Calculated properties

| Compound | Symmetry | System | Functional | Calculated smallest direct gap [eV] | measured |
|---|---|---|---|---|---|
| H3 Li2 Na1 | P-3m1, trigonal | uniaxial strain ∥ [11-20]: -2% | PBE+D4 | 3.811 | - |
| Mg3Hg3S4Se2 | Cm | - | PBE0@PBE | 2.111 | - |
| BaH2 | Pnma | - | PBE0@PBE | 5.175 | - |
| ordered In0.5Ga0.5S0.5Se0.5 | P-6m2, hexagonal | - | HSE | 1.467 | - |
| O2 Sn1 Zn1 | P4mm, tetragonal | at 3 gigapascals | rVV10 | 1.546 | - |
| zircon-type calcium chromate | - | -1.5% biaxial strain parallel to (001) | revPBE | 2.292 | - |
| O2 Pb1 S1 Ti1 | P4mm, tetragonal | at 10 gigapascals | GW (G0W0 from PBE) | 2.392 | - |
| Ba2 Bi1 O6 Ta1 | I4/m, tetragonal | uniaxially strained by +2.4% along [001], zero transverse strain | LDA | 2.643 | Ba2 Bi1 O6 Ta1 (R-3): band gap 3.2 eV (film, 40 nm, optical absorption) |